DFT results

Compound  Symmetry  System  experiment  Method  Remark  Result
PtNi₃Co₂Sc₆  I4mm, #107  -  -  r2SCAN meta-GGA  doubtful  K0 116 GPa
In2Al3GaP6  P1  -  -  DFT (PBEsol)  -  Vickers hardness (empirical model) 6.299 GPa; longitudinal sound speed in the polycrystalline material 6.144 km s⁻¹; polycrystalline shear wave velocity 3.413 km s⁻¹; Debye temperature derived from elastic moduli 404.6 K
Sn₃O₄  P2₁/c, #14  -1% uniaxial deformation along [001]  Sn3O4 (P21/c): band gap 2.61 eV (nanostructure, diffuse reflectance)  r2SCAN meta-GGA  -  calculated E_gap 2.14 eV
ScNb2Mn3  P4/mmm  -  -  DFT (PBEsol)  -  electronic DOS in a window of about ±0.2 eV centered on the Fermi energy 0.911 states/eV per atom; DOS spin polarization near EF -47.32 %; highest spin magnetic moment among all atomic sites 0.598 μB
Sc3YAlN5  I4mm  -  -  PET-MAD-S 1.6 (machine-learned potential)  -  minimum optical phonon frequency ω_min at the Γ point (imaginary modes negative) -220.5 cm-1
Sn₂HgMgP₄  I4̄, #82  +0.8% uniaxial deformation along [001]  -  HSE06 hybrid DFT  -  cell volume per atom 25.2 A^3/atom
AlCa₃O  Pm3̄m, #221  -  -  DFT (PBEsol)  -  bulk resistivity at room temperature 41.3 μΩ-cm
T′-La2CuO4  I4/mmm  +1% biaxial strain in the (110) plane  unstrained La2CuO4 (Cmce): highest zone-centre phonon 684 cm⁻¹ (10 K, infrared reflectance with Kramers-Kronig analysis)  HSE06 hybrid DFT  without LO-TO splitting  top zone-centre optical mode 497 cm-1
Sn₂Sc₆N  Fm3̄m, #225  -  -  r2SCAN meta-GGA  without LO-TO splitting  top zone-centre optical mode 450 cm-1
Zn₂CdMgTe₄  P4̄2m, #111  -  -  WC  -  enthalpy of formation -0.49 eV/atom
Zr4InO2S  P-6m2  -  -  r2SCAN meta-GGA  -  enthalpy of formation -1.78 eV/atom
Pb2SnS3  Pmmn  -  -  DFT (PBEsol)  -  a 4.138 angstrom; b-axis length 12.42 angstrom; lattice parameter c 5.854 angstrom; volumetric mass density 6.948 g/cm^3; average nearest-neighbor distance 2.870 angstrom; average nearest-neighbor distance around Pb (CN = 6) 2.942 angstrom
Mo2PtNi  P4/mmm  -  -  rMS-RPBEl  -  cell volume per atom 14.0 A^3/atom
AlTi₂LaC  P4/mmm, #123  -  -  PET-OMat-S (machine-learned potential)  -  cell volume per atom 19.1 A^3/atom
In₂AuAgS₄  I4̄, #82  -  -  r2SCAN meta-GGA  doubtful: the gap is so narrow that the bands may be inverted  electron effective mass m* 0.06 m0
TiTaSi  P6̄2m, #189  constrained to the ZrTiSi lattice  -  r2SCAN meta-GGA  doubtful  bulk resistivity at room temperature 169.0 μΩ-cm
Zr₃C₂Si  P6₃/mmc, #194  -  -  r2SCAN meta-GGA  -  volumetric mass density 5.926 g/cm^3; average nearest-neighbor distance 2.393 angstrom; a 3.345 angstrom; lattice parameter c 18.84 angstrom; average distance from the Zr site to its first coordination shell 2.334 angstrom
K2SiCl6  Fm-3m  -  -  PET-OMat-S (machine-learned potential)  -  enthalpy of formation -1.69 eV/atom
GaPdZr  P6̄m2, #187  -  -  DFT (PBEsol)  -  K0 142 GPa
fluorite CdF2  Fm-3m  -  -  DFT (PBEsol)  -  Γ-point frequency of the computational cell's topmost phonon branch 395.6 cm-1
HgZnMgO₃  P2/m, #10  -  -  r2SCAN meta-GGA  -  cell volume per atom 11.9 A^3/atom
Ga₂Ag₂TeS₃  C2, #5  -  -  DFT (PBEsol)  -  calculated E_gap 0.72 eV
NbSbP₂O₁₀  P4mm, #99  ε_biax = +0.8% in the (001) plane  -  r2SCAN meta-GGA  without LO-TO splitting  top zone-centre optical mode 1152 cm-1
MnVSi₂  F4̄3m, #216  -  -  MACE-MPA-0 (machine-learned potential)  -  elastic stiffness coefficient c11 123.8 GPa; elastic stiffness coefficient c12 214.7 GPa; elastic stiffness coefficient c44 8.83 GPa
InHfTaC  P3̄m1, #164  -  -  SCAN  -  electronic DOS in a window of about ±0.2 eV centered on the Fermi energy 0.254 states/eV per atom
GaZnIr₂  P4/mmm, #123  -  -  optB86b-vdW  -  cell volume per atom 13.8 A^3/atom
ZrTa3C4  Cmmm  -  -  LAK  -  electronic DOS in a window of about ±0.2 eV centered on the Fermi energy 0.277 states/eV per atom
NbTa₂V₃C₆  P3̄m1, #164  -  -  DFT (PBEsol)  without LO-TO splitting  top zone-centre optical mode 710 cm-1
BaCa3Te4  Pm-3m  -  -  DFT (PBEsol)  -  electron effective mass m* 0.34 m0
Sn₂Cs₂Cl₅I  Amm2, #38  -  -  r2SCAN meta-GGA  -  calculated E_gap 1.45 eV
ZrCo₂Sc  Fm3̄m, #225  -  -  DFT (PBEsol)  -  electronic DOS in a window of about ±0.2 eV centered on the Fermi energy 0.648 states/eV per atom; mean carrier speed at the Fermi energy 3.794 10⁵ m/s; DOS spin polarization near EF 17.83 %; highest spin magnetic moment among all atomic sites 0.703 μB
Ta2Sn  I4/mmm  -  -  DFT (PBEsol)  -  cell volume per atom 18.6 A^3/atom